Computed values

[r2SCAN+rVV10] AgNa2Sb in Cmcm: volume = 25.7 Å³ per atom; vs observed: volume 26.50 Å³/atom (diffraction)
[r2SCAN+rVV10] BNTi2 in Cmcm: volume = 10.0 Å³ per atom
[DFT-r2SCAN] CaGeN in R-3m: volume = 18.1 Å³ per atom
[DFT-r2SCAN] Al18Co8Mn9Ni in C2/m: volume = 12.4 Å³ per atom
[r2SCAN+rVV10] BiSb3Se6 in P21/m: volume = 27.9 Å³ per atom
[DFT-HSE06] Cd2ZnSe3 in Imm2: volume = 26.9 Å³ per atom
[r2SCAN+rVV10] Ge16S48Si15Zr in P1: volume = 23.5 Å³ per atom
[DFT-r2SCAN] B2LaMgNi8 in P6/mmm: volume = 12.1 Å³ per atom
[DFT-r2SCAN] Al4CoGe2Tb2 in I4/mmm: volume = 18.3 Å³ per atom
[DFT-r2SCAN] Ge2LaPd in Cmcm: volume = 21.2 Å³ per atom
[DFT-r2SCAN] Fe3Zn4 in P63/m: volume = 12.8 Å³ per atom
[DFT-r2SCAN] τ-MnAl in P4/mmm: volume = 13.9 Å³ per atom